Calculated properties

| Compound | Symmetry | System | Theory | Remark | Result | experiment |
|---|---|---|---|---|---|---|
| cubic MnMg2In | Fm-3m | - | DFT-PBE | - | electronic density of states near the Fermi level (within about 0.2 eV) 0.642 states/eV per atom; Fermi velocity averaged over the Fermi surface 5.365 10⁵ m/s; spin polarization near E_F -46.25 %; Hill shear modulus 12.90 GPa; VRH-averaged elastic modulus E 35.51 GPa; C11 48.80 GPa | - |
| triclinic Mo3Co2Al6 | P-1 | - | DFT-PBE | - | largest atomic spin magnetic moment 1.100 μ_B | - |
| alabandite (manganous sulfide) | - | - | SevenNet-l3i5 (machine-learned potential) | not the ground state | volume per atom 16.8 Å³ per atom | volume = 17.82 Å³/atom (diffraction) |
| NaCl-type barium monosulfide | - | [110] axis strained by +2%, remaining dimensions unchanged | B3LYP | - | theoretical band-gap energy 3.61 eV | unstrained BaS (Fm-3m): band gap = 4.0 eV |
| trigonal K2AgBr3 | P-3m1 | - | PET-MAD-S 1.6 (machine-learned potential) | - | volume per atom 31.3 Å³ per atom | - |
| PtRu3 | R-3m | -4.5% uniaxial strain along [1-100], other dimensions held | DFT-PBEsol | - | average nearest-neighbor distance 2.594 Å; distance from platinum to the closest atom in its first coordination shell 2.594 Å; longest Pt–X distance (X = first-shell neighbor) 2.756 Å | - |
| Ge2Sb2Se5 | Cm | - | rev-vdW-DF2 | - | enthalpy of formation -0.22 eV atom⁻¹ | - |
| tetragonal RhNiAl2 | P4/mmm | -1.2% axial strain in the [001] direction | DFT-PBE | - | theoretical band-gap energy 0.00 eV | - |
| rhombohedral ordered AlAs0.75Sb0.25 | R3m | at 8 gigapascals | DFT-PBE | - | unit-cell edge length a 3.998 Å; lattice parameter c 39.29 Å; D_calc 4.164 g cm⁻³; average nearest-neighbor distance 2.424 Å; distance from arsenic to the closest atom in its first coordination shell 2.399 Å; longest As–X distance (X = first-shell neighbor) 2.428 Å | - |
| CdSe | Fm-3m | - | DFT-PBEsol | - | volume per atom 22.3 Å³ per atom | CdSe (P63mc): volume = 28.05 Å³/atom (diffraction) |
| cubic perovskite caesium magnesium fluoride | - | -1.5% axial strain in the [111] direction | PBE+D3(BJ) | - | theoretical E_g^dir 6.870 eV | - |
| Ba2CaAs2 | Cmc21 | - | PBE+D3 | - | hole effective mass (harmonic mean over directions) 0.456 m_e | - |